Nb2Fe3Ga in P63/mmc was studied in r2SCAN, where its largest atomic moment equals 2.41 μB, its magnetisation equals 0.00 T, its size of the spin polarisation at Fermi level equals 0.0 % and its lead of parallel spins over the best other order equals -34 meV per magnetic atom. Cs2CeCl6 in Fm-3m was studied in PBE, where its volume equals 37 Å³ per atom. In experiments on Cs2CeCl6 (P-3m1), the volume is 32.48 Å³/atom (diffraction). Within r2SCAN+rVV10, TlYTe2 in P-3m1 is found to have a bulk modulus of 36 GPa. Within r2SCAN, Hf6NiGa2 in P-62m is found to have a shear modulus of 73 GPa and a Young's modulus of 183 GPa. Within r2SCANh, NaAlSe2 in I4/mcm is found to have a net magnetic moment of 0.0 μB per atom. Within r2SCAN, Y13Co4Ni2 in Immm is found to have a density of 5.18 g/cm³, an energy above competing phases of 75 meV/atom, a cohesive energy of 4.36 eV/atom and a states at Fermi level of 0.94 per eV per atom. Co2P in Amm2 was studied in r2SCAN, where its largest atomic moment equals 1.49 μB, its magnetisation equals 0.00 T and its size of the spin polarisation at Fermi level equals 0.0 %. hexagonal Cs2NaFeF6 in R-3m was studied in r2SCAN+U (remark: the magnetic order is undecided), where its net magnetic moment equals 0.0 μB per atom. Within r2SCANh, KNbO3 in Amm2 is found to have a formation energy of -2.8 eV per atom. When it is measured, the formation enthalpy is -1336 kJ/mol (orthorhombic perovskite, powder, 298 K, oxide melt solution calorimetry with thermochemical cycle). URe2SiC in Cmcm was studied in r2SCAN, where its volume equals 16 Å³ per atom. Within r2SCAN+U, Mn2FeCl6 in Pnnm is found to have a volume of 22 Å³ per atom. Within r2SCAN, Sr2BiFeO6 in C2/m is found to have a largest atomic moment of 3.77 μB, a magnetisation of 0.00 T and a lead of parallel spins over the best other order of -142 meV per magnetic atom.